Calculated properties

* Zr3Al (Pmmn): PET-MAD-S 1.6 (machine-learned potential) volume per atom 21.3 Å³/atom; vs measured: Zr3Al (Pm-3m): volume = 21.18 Å³/atom (diffraction)
* Hf3In3Al2 (P-62m): r²SCAN+SOC volume per atom 20.4 Å³/atom
* Zr8Pt2AgAu (I4/mmm), -1.6% biaxial strain in the (100) plane: DFT (r2SCAN) volume per atom 20.3 Å³/atom
* TiSi (P4/mmm): GAM volume per atom 13.2 Å³/atom